Computed values

- ReCu4In (F-43m, No. 216): HSE06 bulk modulus 160 GPa
- Hg2STe (P-4m2, No. 115), +3% (001) biaxial strain: r2SCAN energy relative to the unstrained cell 6.280 meV/atom, mean in-plane stress, positive in tension 1.063 GPa
- CrWPt8Pd2 (Fmmm): r2SCAN density 18.49 g/cm³, mean distance to the nearest neighbour 2.722 Å, lattice constant a 5.505 Å, lattice constant b 7.870 Å, lattice constant c 16.66 Å, mean distance from W to its 12 nearest neighbours 2.747 Å
- BN (P-6m2, No. 187), under uniaxial strain of -4.5% in the [1-100] direction, other dimensions fixed: GFN1-xTB (tight binding) energy relative to the unstrained cell 52.89 meV/atom, uniaxial stress, positive in tension -42.27 GPa
- AlB3P3As (Pm, No. 6): LDA elastic Debye temperature 742.0 K
- AuGaTe2 (I-42d, No. 122): optB88-vdW calculated band gap 0.00 eV
- AlB3NAs3 (Pm, No. 6): PBEsol lowest optical phonon at the zone centre (negative if imaginary) -181.6 cm⁻¹
- Sr2LuAgF8 (I4/mmm, No. 139): WC volume 14.8 Å³ per atom
- TiPdGe (F-43m), -1.5% biaxial strain in the (110) plane: r2SCAN volume 17.0 Å³ per atom [observed: unstrained TiPdGe (P-62m): volume 15.52 Å³/atom (293 K, diffraction)]
- Cs2PtSTe (Imm2, No. 44): rMGGAC calculated band gap 1.71 eV
- Ta5W (P-3m1, No. 164): PBEsol lowest optical phonon at the zone centre (negative if imaginary) 104.7 cm⁻¹
- TiTaNbC3 (P4mm, No. 99): PBEsol elastic constant C33 685.2 GPa, elastic constant C44 181.0 GPa, Poisson's ratio (Hill average) 0.217, longitudinal speed of sound in a polycrystal 8.035 km/s, transverse speed of sound in a polycrystal 4.828 km/s, elastic Debye temperature 722.4 K